trigonal TiSn4S8Se2 in P3m1, #156
functional: WC
remark: doubtful: the gap is so narrow that the bands may be inverted
hole mass (harmonic mean over directions): 0.572 m_e

KRbGe2O3 in R-3m
functional: HSE06@PBE
theoretical smallest direct gap: 1.964 eV

trigonal Ta2VC3 in P-3m1, #164, -2.4% axial strain in the [0001] direction
functional: PBEsol
density of states within about 0.2 eV of the Fermi level: 0.411 states/eV per atom

monoclinic Cd3ZnS4 in Cm, #8, +1.2% axial strain in the [100] direction
functional: HSE06@PBE
theoretical smallest direct gap: 2.179 eV

orthorhombic Hf3ZrN2 in Amm2, #38, +2.4% axial strain in the [001] direction
functional: PET-MAD-S 1.6 (machine-learned potential)
energy relative to the unstrained cell: 7.715 meV/atom
uniaxial stress, positive in tension: 6.335 GPa

orthorhombic TiSiO4 in Cmmm, #65
functional: LAK
hole mass (harmonic mean over directions): 1.741 m_e

rhombohedral CdZnTe2 in R3m, #160, under 2 GPa pressure
functional: PBE
lowest optical phonon at the zone centre (negative if imaginary): 30.53 cm⁻¹

orthorhombic K2HfWF12 in Cmmm, #65
functional: PBE0@PBE
theoretical smallest direct gap: 5.494 eV

hexagonal WMo3N4 in P6_3mc, #186
functional: PET-MAD-S 1.6 (machine-learned potential)
formation energy: -0.49 eV per atom

ScIn3N4 in Pm-3m, -1.5% biaxial strain in the (001) plane
functional: PBEsol
energy relative to the unstrained cell: 6.091 meV/atom
mean in-plane stress, positive in tension: -5.317 GPa

Co5Cu in P-3m1, +0.8% biaxial strain in the (0001) plane
functional: PBE
strain normal to the (0001) plane: -0.457 %

orthorhombic DyFe6Sn6 in Cmcm, #63
functional: PBE
formation energy: -0.11 eV per atom

orthorhombic Mg3Hf2O7 in Cmc2_1, #36, biaxial ε∥ = +4.5%, (001) plane
functional: r²SCAN
volume: 11.7 Å³ per atom

hexagonal Rh6PtNi in P-6m2, #187
functional: MACE-MPA-0 (machine-learned potential)
bulk modulus: 248 GPa

Fe4Co3Ni in P4/mmm
functional: EAM (force field)
shear modulus (Hill average): 61.50 GPa
Young's modulus (Hill average): 164.9 GPa
elastic constant C11: 302.0 GPa
elastic constant C12: 56.37 GPa
elastic constant C13: 158.9 GPa
elastic constant C33: 199.5 GPa

HP3-SiS2
functional: PBEsol
static dielectric constant: 7.9

tetragonal CeVO4 in I4_1/amd, #141, biaxial ε∥ = -0.8%, (100) plane
functional: SevenNet-l3i5 (machine-learned potential)
volume: 14.5 Å³ per atom
lab value: unstrained CeVO4 (I41/amd): volume = 14.73 Å³/atom (diffraction)

tetragonal KGdIr2Se6 in P4/mmm, #123, same cell size and shape as KGdIr2S6
functional: r²SCAN
theoretical band gap: 0.00 eV

GeSnI4, sheet, -1.5% biaxial strain in its plane
functional: PBEsol+D3
remark: doubtful
hole mass (harmonic mean over directions): 1.330 m_e

monoclinic SiO2 in C2, #5
functional: WC
volume: 17.0 Å³ per atom
lab value: SiO2 (P3221): volume = 12.58 Å³/atom (298 K, diffraction)

tetragonal HfGeO4 in P-4m2, #115
functional: SevenNet-l3i5+D3(BJ) (machine-learned potential)
remark: without LO-TO splitting
highest zone-center phonon frequency: 740 cm⁻¹

rhombohedral BaCaO2 in R-3m, #166
functional: AM05
volume: 25.1 Å³ per atom

tetragonal HfZrTi2O8 in I-4, #82, (001) plane strained biaxially by +2.4%, remaining dimensions unchanged
functional: PBE
mean distance to the nearest neighbour: 1.933 Å
shortest distance from O to its first shell of neighbours: 1.879 Å
longest distance from O to its first shell of neighbours: 1.881 Å

orthorhombic AgLiS in Cmcm, #63, biaxial ε∥ = -1%, (010) plane
functional: PBE+D3(BJ)
theoretical band gap: 1.40 eV